DFT results

| Crystal | Symmetry | Case | Functional | Average volume per atom [Å3/atom] | experiment |
|---|---|---|---|---|---|
| CuInGeS4 | I-4 | +1.2% biaxial strain in the (001) plane | DFT (PBE) | 23.4 | - |
| monoclinic SbNiS₃ | #12 | P = 1.5 GPa | r2SCAN+rVV10 | 18.8 | - |
| orthorhombic CrTi₂N₃ | #71 | - | MACE-MPA-0 (machine-learned potential) | 9.1 | - |
| rhombohedral Zr₃Si₃N₈ | #166 | - | DFT (PBE) | 11.2 | - |
| cubic Ni₂CdO₄ | #227 | (110) biaxial strain, ε = -0.75% | SevenNet-0 (machine-learned potential) | 11.6 | - |
| trigonal LuYO₃ | #156 | (0001) biaxial strain, ε = -1% | r2SCAN meta-GGA | 13.0 | - |
| SnO2 | P213 | - | DFT (PBEsol) | 21.4 | SnO2 (P42/mnm): volume = 11.91 Å³/atom (diffraction) |
| trigonal MoNbTa₂P₄ | #156 | (0001) biaxial strain, ε = +3% | PET-OMAD-S (machine-learned potential) | 15.6 | - |